Computed values

Q: What does r2SCAN meta-GGA give for α-silver gallate (space group R-3m, no. 166)?
A: The isotropic modulus of rigidity is 49.0 GPa, the isotropic Young's modulus is 133 GPa, the ν (polycrystalline) is 0.361, the elastic constant C11 is 259 GPa, the elastic constant C12 is 94.6 GPa and the elastic constant C13 is 79.6 GPa.

Task: estimate the vdW-DF3-opt2 result for hexagonal MnPtGa (space group P63/mmc).
Answer: unit-cell parameter a 4.320 angstrom and lattice constant c 5.458 angstrom
Measurements on MnPtGa (P63/mmc) find a = 4.331, c = 5.574 Å (300 K, neutron powder diffraction).

Q: What does PBE0 give for RbCuZrSe3 (space group Cmcm, no. 63)?
A: The mean atomic volume is 25.7 Å^3/atom.

Q: What does PBE0 give for α-potassium hydrogen fluoride (space group I4/mcm, no. 140)?
A: The theoretical VBM–CBM gap is 9.97 eV.